DFT results

Task: estimate the PET-OMAD-S+D3(BJ) (machine-learned potential) result for Al3GaAs4 (P-43m).
Answer: E_f -0.33 eV per atom

Q: What does DFT (PBEsol) give for a slab cut parallel to the (0001) plane of Li (thickness ~10 Å, Sc replacing the outermost Li atoms)?
A: The work function is 3.79 eV.

Q: What does DFT (PBE) give for the (110) surface of RuCoZnGe (F-43m) (4.1 Å film)?
A: The work function is 4.39 eV.

Q: What does r2SCAN+SOC give for the As_S defect (site 7 of 7) in W₂Mo₂S₇Te (P1) (1 in every 14 substituted) (remark: doubtful: it includes the strain energy of another functional's geometry)?
A: The substitution energy is 1.96 eV.

Task: estimate the DFT (PBE) result for a neutral Se vacancy (next to 3 Mg and 1 Zn) in MgZnSe2 (P3m1) (36-atom cell).
Answer: average nearest-neighbor outward relaxation at the defect site -0.343 Å and largest displacement of a host atom 0.760 Å

Q: What does PET-MAD-S 1.6 (machine-learned potential) give for the (101̄1) trigonal GeSb₂Te₄ surface (thickness t = 11.2 Å)?
A: The specific surface energy is 0.23 J/m2.

Q: What does rSCAN give for the V_B× defect (site 7 of 9) in B₁₂P₆As₃BiSb₂ (Pm) (24-site supercell, all Δμ = 0 relative to the elemental phases) (remark: doubtful: it includes the strain energy of another functional's geometry)?
A: The formation energy E_f is 0.88 eV.

Task: estimate the DFT (PBEsol) result for the (100) TiGeSb surface (P4/nmm) (thickness t = 7.4 Å).
Answer: average DOS within approximately ±0.2 eV of the Fermi level 0.750 states/eV per atom

Q: What does HSE06@PBE give for the Pb_Ba defect in frankdicksonite (BaF₂) (1 in every 8 substituted)?
A: The calculated largest energy gap near the Fermi level is 7.348 eV and the calculated energy gap between occupied and unoccupied states is 7.348 eV.
In the lab, undoped BaF2 (Fm-3m) shows a band gap of 10.6 eV (probably a direct gap, at 298 K, by two-photon absorption).

Task: estimate the DFT (PBE) result for In₂GaAl₂As₅ (Cm).
Answer: a-axis length 13.86 Å, lattice constant b 4.177 Å, c 10.23 Å, theoretical density 4.686 g/cm3, average nearest-neighbour interatomic distance 2.518 Å and ∠(a, c) of the conventional cell 119.4 degrees

Q: What does DFT (PBEsol) give for a slab cut parallel to the (101) plane of CaCo₂As₂ (~7 Å thick, indexed on the ordered crystal's axes)?
A: The work function is 4.52 eV.

Q: What does r2SCAN meta-GGA give for HfTaC₂ (R3̄m)?
A: The average DOS within approximately ±0.4 eV of the Fermi level is 0.255 states/eV per atom.

Q: What does DFT (PBE) give for the V_N× defect (site 1 of 6) in La₃Sc₂InN₆ (P3m1) (36-site supercell, all Δμ = 0 relative to the elemental phases)?
A: The formation energy E_f is 0.89 eV.

Q: What does DFT (PBE) give for the Si_Ge× defect in Si₄Ge₃C (P4̄3m) (32-site supercell, all Δμ = 0 relative to the elemental phases)?
A: The formation energy E_f is -0.14 eV.

Q: What does DFT (PBEsol) give for the (110) chalcopyrite CuInSe₂ surface (I4̄2d) (thickness t = 6.2 Å)?
A: The calculated smallest valence-to-conduction band gap at the same k-point is 0.938 eV.
When bulk CuInSe2 (I-42d) is measured, the band gap is 1.05 eV (optical absorption).

Q: What does DFT-LDA give for fcc Ir (Fm-3m)?
A: The average DOS within approximately ±0.4 eV of the Fermi level is 0.916 states/eV per atom, the ħω_p (directional average) is 10.98 eV and the directionally averaged resistivity–mean free path product is 3.607 10⁻¹⁶ Ω m².
Experiment gives Ir (Fm-3m) a product of resistivity and mean free path of 3.8 10⁻¹⁶ Ω m² (film, 295 K, by Fuchs' model, Fuchs-Sondheimer fit of resistivity against thickness).

Q: What does DFT-LDA give for V substituting for Zr in ZrWS4 (P-6m2) (1 in 4) (remark: doubtful: it includes the strain energy of another functional's geometry)?
A: The substitution energy is 1.09 eV.

Task: estimate the DFT (PBE) result for K4SeTe (R-3m) (remark: doubtful: it includes the strain energy of another functional's geometry).
Answer: E_f -1.05 eV per atom

Q: What does r2SCAN meta-GGA give for the (110) B2 RuTi surface (Pm3̄m) (thickness t = 4.4 Å)?
A: The work function is 4.44 eV.

Q: What does DFT (PBE) give for a two-dimensional crystal of 2H-WSSe (3-layer slab) (remark: doubtful)?
A: The VBM depth below vacuum is 3.65 eV.

Q: What does DFT (PBE) give for the Ti_Ta defect in cubic Laves phase TaCr₂ (doped with 25% titanium)?
A: The a-axis length is 6.909 Å, the doped-site bond distance d_avg, averaged over the 16 nearest neighbours is 2.889 Å and the relative change in volume per atom is -0.868 %.

Q: What does DFT (PBE) give for the V_O× defect (next to 2 Al, 1 Ga and 1 In) in InGaAl₂O₆ (Cm) (30-atom supercell)?
A: The average nearest-neighbor outward relaxation at the defect site is -0.027 Å and the largest displacement of a host atom is 0.316 Å.

Q: What does DFT (PBEsol) give for NiCu (P6̄m2)?
A: The a-axis length is 2.464 Å, the c is 4.094 Å, the theoretical density is 9.433 g/cm3, the average nearest-neighbour interatomic distance is 2.464 Å and the minimum interatomic distance is 2.464 Å.

Q: What does rigid-ion Morse (force field) give for Si₂GeO₆ (C2)?
A: The volume is 13.7 Å^3/atom.